formula	symmetry	case	functional	theoretical band gap Eg [eV]	observed
Ca4 Cl1 I1 N2	R3̄m	biaxially strained by +1.2% in the (112̄0) plane	DFT-HSE06	3.34	-
indium phosphide	P4₂/mnm	-	TPSS	0.75	InP (sphalerite, F-43m): band gap 1.3 eV
Ca1 N1 O2 Ta1	I4/mcm	-	DFT-r2SCAN	1.54	Ca1 N1 O2 Ta1 (Pnma): optical gap 2.4 eV (powder, diffuse reflectance onset)
Al2 As1 In3 N4	R3m	(101̄0)-plane biaxial strain: -3%, cell clamped out of plane	DFT-r2SCAN	0.00	-
Cs4 Cu1 O2 Rb1 Te1	P4/mmm	-	DFT-HSE06	1.96	-
Hf1 Pb1	Cmcm	-	DFT-HSE06	0.00	-
hcp cobalt	P6₃/mmc	-	HSEsol	0.00	band gap 0 eV (a metal, no gap)
Sr2NF	R-3m	on the lattice of Ba2NF	DD-r²SCANH	2.79	-
As4 Sb1 Y5	Immm	lattice fixed to that of Sc₅SbAs₄	DFT-HSE06	0.00	-
As3 Ga7 P3 Sb1	R3m	-1.2% axial strain in the [0001] direction	DFT-PBEsol	0.00	-
As1 Rh2 Sb1 Ti2	P4̄m2	-	DFT-HSE06	1.51	-
Hg1 Mg1 S3 Zn1	P3m1	-	DFT-HSE06	1.76	-
Ba1 F5 Lu1	P4/mmm	-	DFT-PBEsol	6.53	-
Al2 Cu1 Pt1	Cmme	-	MS1	0.00	-
La2Rh2Au	P2/m	-	mBEEF	0.00	-
Ba4 Bi1 Br1 Te2	I4/mmm	lattice fixed to that of Sr₄BiTe₂Br	DFT-HSE06	0.57	-
Cl1 Cs2 I4 K3	Immm	-	DFT-HSE06	4.77	-
Br3 I2 Tl5	C2/m	-	DFT-HSE06	2.72	-
Rh2 Sb1	P6₃/mmc	-	DFT-HSE06	0.00	-
Se2 V3	I4/mmm	-	HISS	0.00	-
zirconium diselenide	R3̄m	biaxially strained by +0.75% in the (0001) plane	HSE06+D3	1.04	unstrained ZrSe2 (1T, P-3m1): band gap 1.2 eV
SrCaPt3Zn	R3m	-0.75% uniaxial strain along [1-100]	DFT-HSE06	0.00	-
B11 TiAu	P4/nmm	-	TM	0.00	-
RbCd4P2As	R-3m	+1% biaxial strain in the (0001) plane	r²SCANh	0.66	-